Calculated properties

We ran LDA on a sheet of Fe₂SSe in P4mm (1 layer) and found that its density of states within about 0.2 eV of the Fermi level is 0.617 states/eV per atom. We ran PBEsol on TiZrSi₂ in P2₁/m and found that its lattice constant a is 5.138 Å, its lattice constant b is 3.695 Å, its lattice constant c is 6.734 Å, its density is 5.074 g/cm³, its mean distance to the nearest neighbour is 2.529 Å and its β of the conventional cell is 91.25 °. When a neutral interstitial O atom (Oᵢ) in wurtzite MgTe in P6₃mc (36-atom cell) is calculated with PBEsol, the calculated widest gap near the Fermi level is 1.416 eV and the calculated gap between filled and empty levels is 1.416 eV. Experimentally, undoped MgTe (β, wurtzite, P63mc) has a band gap of 3.49 eV (direct). When ZnCdTe₂ in P3m1 is calculated with PBE, the lattice constant a is 4.518 Å and the lattice constant c is 22.27 Å. When Si₂GeO₆ in C2 is calculated with r2SCAN, the electron effective mass is 0.52 electron masses. When I substituting for Te in NaAuTe in P63/mmc (1 in 8) is calculated with PBEsol (remark: doubtful), the substitution energy is 0.29 eV. We ran PBEsol on the (11-20) surface of Mg4SiGe in R-3m (9.0 Å film) and found that its electron affinity is 3.43 eV. When CrAgK₃SeO₈ in P3m1 is calculated with PET-OMat-S (machine-learned potential), the highest zone-centre vibration of the computed cell is 943.9 cm⁻¹. When a sheet of AlInCdS₄ is calculated with r2SCAN+D4 (remark: doubtful), the electron affinity is 4.07 eV. We ran LAK on W₃GeSi₅ in C2 (remark: doubtful: it includes the strain energy of another functional's geometry) and found that its formation energy is -0.05 eV per atom. We ran PBE on a neutral vacant Mg site (VMg) (site 1 of 2) in Zn₂MgO₃ in P1 (24-atom cell) and found that its mean outward shift of the defect site's first shell of neighbours is 0.212 Å and its largest shift of a host atom is 0.221 Å. We ran HSEsol on the (0001) surface of ilmenite-type ZnTiO3 in R-3 (4.6 Å film) and found that its ionization energy is 6.97 eV. When the (001) surface plane of AlCuCo₂ in C2/c (4.1 Å film) is calculated with r2SCAN, the magnetic moment is 0.87 μB per atom. We ran r2SCAN on TiSi in Cmmm (remark: doubtful) and found that its mean Fermi velocity is 4.618 10⁵ m/s. We ran r2SCAN on the (100) surface plane of monoclinic GaInO₃ in C2/m (12.7 Å film) and found that its electron affinity is 4.46 eV. We ran PBE on a neutral vacant W site (VW) in WC-type WN (36-atom cell) and found that its density of states within about 0.4 eV of the Fermi level is 0.436 states/eV per atom. We ran r2SCAN on a neutral Al vacancy in AlBN2 in R3m (28-atom cell) and found that its calculated widest gap near the Fermi level is 2.274 eV and its calculated gap between filled and empty levels is 1.325 eV. We ran r2SCAN+rVV10 on Ni₂YB₂C in I4/mmm and found that its density of states within about 0.4 eV of the Fermi level is 0.374 states/eV per atom. When Au substituting for Mg in MgCu2 in R-3m (under -1.5% of biaxial strain in the (111) plane, 1 in 8) is calculated with PBEsol, the density of states within about 0.4 eV of the Fermi level is 0.357 states/eV per atom. We ran LDA on a sheet of WCrO6 in P4/n (2 layers) (remark: doubtful) and found that its ionization energy is 8.58 eV. When a sheet of CdCl₂ in P-4m2 (5 layers) is calculated with r2SCAN+D3(BJ) (remark: doubtful: the cell may not be fully relaxed), the calculated smallest direct gap is 3.666 eV. When bulk CdCl2 (R-3m) is measured, the band gap is 6.4 eV (single crystal, near-normal-incidence reflectance). When pyrite-type RhSe₂ in Pa-3 is calculated with PBE, the density of states within about 0.4 eV of the Fermi level is 0.666 states/eV per atom. We ran r2SCAN+D3(BJ) on a substitutional P impurity at the S site (PS) in MoSSe in P-6m2 (12.5% P) and found that its lattice constant a is 3.247 Å, its lattice constant c is 12.45 Å and its change in volume per atom is -0.970 %. When a substitutional Ni impurity at the Co site (NiCo) in MnP-type CoP (1 in 16) is calculated with LDA, the density of states within about 0.4 eV of the Fermi level is 0.510 states/eV per atom.